Calculated properties

## KInI3 (space group R-3)
PBEsol results
C13: 12.14 GPa
C33: 16.85 GPa
C44: 6.50 GPa
Poisson's ratio (Voigt–Reuss–Hill average): 0.357
longitudinal sound velocity v_l (polycrystalline): 2.216 km/s
polycrystalline transverse sound velocity: 1.044 km/s

## COS (space group R3m)
PBEsol+D3(BJ) results
formation energy: -0.46 eV atom⁻¹

## BaZrPbO5 (space group C2/c)
HSE06 results
average volume per atom: 16.7 Å3/atom

## Mn3GaVSe8 (space group R3m)
HSE06 results
remark: doubtful
calculated bandgap: 0.00 eV

## C7H10Se5 (space group P1)
HSE06 results
remark: doubtful
conduction-band effective mass: 3.38 m₀

## NbAg2 (space group P6/mmm), constrained to the NbCu2 lattice
TPSS results
electronic DOS in a window of about ±0.2 eV centered on the Fermi energy: 0.260 states/eV per atom
mean Fermi speed: 7.067 10⁵ m/s

## C18H10Cl2O2S2 (space group P-1), at 1.5 GPa
HSE06+D3(BJ) results
remark: doubtful
conduction-band effective mass: 4.46 m₀

## YRu3AlAs (space group P-6m2)
HSE06 results
remark: doubtful
electronic DOS in a window of about ±0.2 eV centered on the Fermi energy: 0.617 states/eV per atom

## ZrGeO4 (space group P4/nbm), +2% (001) biaxial strain, out-of-plane dimension fixed
G0W0+BSE results
lowest direct exciton binding energy: 0.645 eV
energy of the first bright exciton: 4.622 eV
BSE refractive index at 589 nm: 2.247

## hexagonal WO3 (space group P6/mmm), biaxially strained by +1% in the (11-20) plane
HSE06 results
calculated bandgap: 1.66 eV
measured: WO3 (hexagonal, P6/mmm): band gap = 2.74 eV (nanostructure, UV-vis diffuse reflectance)

## PdCo2RhO6 (space group R3), R3 ordering, 100% unlike pairs
r2SCAN results
largest on-site spin moment: 2.461 Bohr magnetons

## TiV2N (space group P4/nmm), constrained to the ZrV2N lattice
r2SCAN results
mean nearest-neighbor separation: 2.138 Å
mean Ti-site bond distance (CN = 5): 2.224 Å

## Pb3HgTe4 (space group P4/mmm)
LDA (VWN) results
electronic DOS in a window of about ±0.2 eV centered on the Fermi energy: 0.443 states/eV per atom

## LaAuO2 (space group Pnnm), +1% biaxial strain in the (010) plane
HSE06 results
conduction-band effective mass: 0.39 m₀

## Pt2Si (space group I4/mmm), biaxially strained by +1.2% in the (100) plane
PET-OMat-S (machine-learned potential) results
strain energy per atom: 2.502 meV per atom
average in-plane stress (tensile positive): 2.170 GPa

## ZnSnSCl2 (space group Cmcm), -0.8% uniaxial strain parallel to [001]
r2SCAN+rVV10 results
calculated smallest direct gap: 2.826 eV